Li2Au3F6 (C2/m, #12) by PBE => average distance from the Au site to the atoms in its nearest-neighbour shell 2.150 Å
tantalum pentoxide (Ta2O5) (Cmmm, #65), +1.5% uniaxial deformation along [100] by PBE => longest Ta bond length in the first coordination shell 2.209 Å, mean transverse normal strain -0.421 %
Zr2AgCuSi4 (P-4m2, #115), -1% uniaxial deformation along [110] by PBEsol => average DOS within approximately ±0.2 eV of the Fermi level 0.392 states/eV per atom, strain energy per atom 1.231 meV/atom, applied uniaxial stress (σ > 0 for tension) -2.607 GPa
InGaTe3 (P6_3/mmc, #194) by PBE => mass density 5.670 g cm⁻³, average nearest-neighbor distance 2.857 Å, cell length a 4.621 Å, c lattice constant 17.97 Å, average distance from the Te site to the atoms in its nearest-neighbour shell 2.947 Å
TiSiO4 (Pmma), +2.25% biaxial strain in the (001) plane by vdW-DF-cx => mean atomic volume 21.0 Å³ per atom
SnF2Br2 (Cmmm, #65), +1.2% (010) biaxial strain by HSE06 => calculated minimum direct energy gap 2.696 eV
PdCoOS (R3m, #160) by WC => mean atomic volume 12.5 Å³ per atom
NaYMnO4 (Pbcm, #57) by r²SCAN => magnetic moment per atom 0.43 μB per atom
HfNbVIrO8 (Pmmm, #47) by PBE (remark: doubtful: it includes the strain energy of another functional's geometry) => E_form -2.28 eV/atom
InSbSTe2, atomically thin sheet by PBE+SOC => calculated minimum direct energy gap 0.588 eV
Be2SbI (P3m1, #156) by PBE+D3(BJ) => mass density 4.599 g cm⁻³, average nearest-neighbor distance 2.408 Å, cell length a 4.039 Å, c lattice constant 6.817 Å, average distance from the Sb site to its 4 nearest neighbors 2.348 Å
K3TaNb2O9 (Cmmm, #65) by MACE-MPA-0 (machine-learned potential) => E_form -2.67 eV/atom
Fe2GaN3 (Imm2), -1.2% biaxial strain in the (100) plane by PBE => longest N bond length in the first coordination shell 1.980 Å, ε_zz (z normal to the (100) plane) 1.011 %
NaAgO (I4/mmm, #139), -2% uniaxial deformation along [001] by PBE => mean atomic volume 17.6 Å³ per atom; vs expt.: unstrained NaAgO (I4/mmm): volume = 17.43 Å³/atom (diffraction)
Ta4MoC5 (R-3m, #166), -0.75% (10-10) biaxial strain by CHGNet 0.3.0 (machine-learned potential) => strain energy per atom 0.945 meV/atom, direction-averaged in-plane stress σ_ip (positive for tension) -1.812 GPa
ZrMo5N6 (C2/m, #12) by PBE => mass density 8.629 g cm⁻³, average nearest-neighbor distance 2.141 Å, cell length a 17.35 Å, b 2.968 Å, c lattice constant 5.105 Å, β (conventional cell) 106.5 deg
BaAl2ZrO6 (Imm2, #44) by HSE06@PBE => calculated bandgap 5.25 eV
YCo5 (P6/mmm), -2.25% uniaxial strain along [0001] by LDA (remark: doubtful: the smearing may have much effect on the result) => largest atomic spin magnetic moment 1.384 μB; vs expt.: unstrained YCo5 (CaCu5 type, P6/mmm): ordered moment = 1.72 μB (for Co, 3g site, neutron diffraction)
Si2As2O (Cmc2_1, #36), -2.25% (100) biaxial strain by PBEsol+D3(BJ) => m_e* 0.35 m_e
ZrVCSi (R3m), on the lattice of ZrTaCSi by PBEsol => magnetic moment per atom 0.10 μB per atom
SnPtS4 (P-3m1, #164) by WC => m_e* 0.38 m_e
matlockite-type BaFCl by PBE (remark: without LO-TO splitting) => highest phonon wavenumber at q = 0 (without LO–TO splitting) 285 cm^-1
zinc-blende InP (F-43m), +1% biaxial strain in the (001) plane by PET-OMat-S (machine-learned potential) => mean atomic volume 26.7 Å³ per atom; vs expt.: unstrained InP (F-43m): volume = 25.41 Å³/atom (diffraction)
Hf2VCN2 (Imm2) by r²SCAN (remark: not the ground state; doubtful) => mean atomic volume 11.0 Å³ per atom
Cr3Se4, atomically thin sheet, ε = +2% along the shortest lattice translation, zero transverse strain by PBEsol => calculated bandgap 0.00 eV
hexagonal nickel(II) telluride by r2SCAN+rVV10 => E_form -0.18 eV/atom; vs expt.: formation enthalpy = -8.52 kcal/mol (NiAs type, 298 K)
IrPtO4 (P-3m1, #164) by r2SCAN+rVV10 => average DOS within approximately ±0.2 eV of the Fermi level 0.433 states/eV per atom
tungsten disulfide (WS2), atomically thin sheet by PBEsol => average nearest-neighbor distance 2.415 Å, out-of-plane distance between the outermost atoms 3.191 Å, cell length a 3.140 Å, average distance from the W site to its 6 nearest neighbors 2.415 Å
rock-salt InN (Fm-3m) by r²SCAN => mean atomic volume 12.6 Å³ per atom; vs expt.: InN (P63mc): volume = 15.39 Å³/atom (diffraction)
wurtzite magnesium telluride, +1.6% (11-20) biaxial strain by PBE => cell length a 4.646 Å, c lattice constant 7.619 Å, mass density 3.599 g cm⁻³, average nearest-neighbor distance 2.826 Å, shortest Te–neighbor distance in the first coordination shell 2.826 Å, longest Te bond length in the first coordination shell 2.847 Å; vs expt.: unstrained MgTe (P63mc): a = 4.54, c = 7.395 Å; unstrained MgTe (wurtzite, P63mc): density = 3.85 g/cm³
21R-silicon carbide (R3m, #160), uniaxial [0001] strain of +1.5%, laterally clamped by Vashishta (force field) => strain energy per atom 3.030 meV/atom, applied uniaxial stress (σ > 0 for tension) 6.096 GPa
spinel CdY2Se4 (Fd-3m), +2.25% shear strain between [110] and [001] by LDA => calculated bandgap 0.34 eV